First-principles data

Li4Nb2O5 (space group Cmmm), (100) surface; r2SCAN meta-GGA; work function φ 1.64 eV
LaPd5 (space group P6/mmm, No. 191); anisotropic Eliashberg theory in PBEsol; Tc (aniso. Eliashberg) 1.6 K
Ba2YInTe5 (space group Cmc21); HSE06 hybrid DFT; formation enthalpy -1.53 eV/atom
BaHgS2 (space group Pmc2_1, No. 26); HSE06, on the structure from r²SCANh; electronic contribution to the relative permittivity at the HSE06 level 5.59
SbTe (space group P-3m1, No. 164); r²SCAN+D4; net spin moment 0.00 μB per atom
Mg3SeS2 (space group Cc, No. 9); HSE06 hybrid DFT; calculated bandgap energy 4.08 eV
CuHgInTe3 (space group Cm); HSE06+D3; formation enthalpy -0.28 eV/atom
HfSiO4 (space group I4_1/amd, No. 141); r²SCAN0; static dielectric constant ε0 10.8 [observed: static permittivity = 9.71 (powder, LCR meter at 1 MHz)]
Gd2Co2Zn (space group Immm, No. 71); phonons alone in PBEsol, with the spins held in order, at 300 K; electronic mean free path ℓ (300 K, phonon scattering only) 3.4 nm; electron-phonon resistivity ρe-ph at room temperature 59.96 micro-ohm cm
Zr2Co (3 1 2) (space group I4/mcm, No. 140); r2SCAN meta-GGA; E_surf 1.91 J m-2
TbBi (space group Pm-3m, No. 221); r²SCAN+rVV10 (remark: 4f moments left out; the magnetic order is undecided); net spin moment 0.04 μB per atom
LiBi4Nb3O14 (space group C2/c, No. 15); DD-r²SCANH with spin-orbit coupling; calculated bandgap energy 4.13 eV [observed: band gap = 3.0 eV]
Ni2V2O7 (space group P2_1/c, No. 14); HSE06, on the structure from r²SCAN+U, of the electrons alone, at long wavelengths; birefringence Δn 0.124; RI 2.110
Sr2SiSe2S2 (space group Ama2, No. 40); PBEsol, with the gap widened to HSE06's; ε∞ (scissor-corrected to the HSE06 gap) 4.8; ε_static (Eg widened to the HSE06 value) 11.1
MnH6C2P2O6 (space group P-1, No. 2); r2SCAN meta-GGA; modulus of rigidity 24 GPa; tensile modulus 62 GPa
CsTbTe4 (space group P4/nbm, No. 125); HSE06 hybrid DFT (remark: 4f levels left out); calculated minimum direct energy gap 1.51 eV
Tb2SeS2 (space group Immm, No. 71); r2SCAN meta-GGA (remark: 4f moments left out); net spin moment 0.00 μB per atom
1T-RhTe2 (space group P-3m1, No. 164); r²SCAN, from the Fermi surface; mean plasma energy ħω_p from r²SCAN 5.39 eV
scheelite-type CaWO4; AMSET without the carriers' screening of phonons (r²SCAN's bands fitted to HSE06's, with spin-orbit coupling); electron mobility at 900 K (AMSET) 0.0 cm²/(V s); peak n-type thermoelectric power factor S²σ at 900 K from AMSET 1.2 μW/(cm K²); thermoelectric power from AMSET for 10¹⁹ electrons/cm³ at 900 K -592 μV/K; peak n-type ZT at 900 K with an assumed lattice thermal conductivity 0.11; AMSET electron mobility along the second-best axis at 900 K 0.0 cm²/(V s); intrinsic electron–polar-phonon scattering rate at 900 K 1109.0 per ps
In2S (0001) (space group R-3m, No. 166); r²SCAN+rVV10; E_surf 0.36 J m-2
Tm10In3Sb3 (space group P-62m, No. 189); r²SCAN+rVV10, from the optical spectrum; Drude plasma frequency 1.67 eV
ordered ZnSnAs0.5P1.5 (space group C2, No. 5); r2SCAN meta-GGA; r2SCAN-BTE phonon thermal conductivity at room temperature, maximised over all directions 27.66 W/mK
Ga3SiCN3 (space group Pm, No. 6); an optimally tuned hybrid (PBE-based, with a spin-orbit correction); calculated energy difference ΔEg between the smallest direct and fundamental band gaps using the optimally tuned (OT) hybrid 0.00 eV
Hf2SnP (space group P6_3/mmc, No. 194); r2SCAN meta-GGA; formation enthalpy -0.89 eV/atom
Sr12Co10O27 (space group P1, No. 1); r²SCAN+U; modulus of rigidity 46 GPa; tensile modulus 119 GPa
GdCuO3 (space group R-3c, No. 167); HSE06, on the structure from r²SCAN+U, of the electrons alone, at long wavelengths; birefringence Δn 0.196; RI 3.081
La4GeP2 (space group I-42d, No. 122); r2SCAN meta-GGA; width of the photon-energy range with indefinite permittivity 0.00 eV; C* value in CIELAB colour space 10; CIELAB L* 64; a* 5; b* component in CIE L*a*b* color space -8; smallest eigenvalue of the plasma frequency tensor 1.88 eV
ThNF (space group R-3m, No. 166); r2SCAN meta-GGA; CQ(²²⁹Th) 617.6 MHz
patrónite (VS4); r²SCAN+rVV10; formation enthalpy -0.66 eV/atom
In2TeSe (space group P-6m2), (0001) surface; r2SCAN meta-GGA; E_surf 0.03 J m-2
CeHf7O16 (space group P1); HSE06 hybrid DFT; formation enthalpy -3.57 eV/atom
LuInO3 (space group P6_3cm, No. 185); r2SCAN meta-GGA; r2SCAN-BTE phonon thermal conductivity at room temperature, maximised over all directions 10.71 W/mK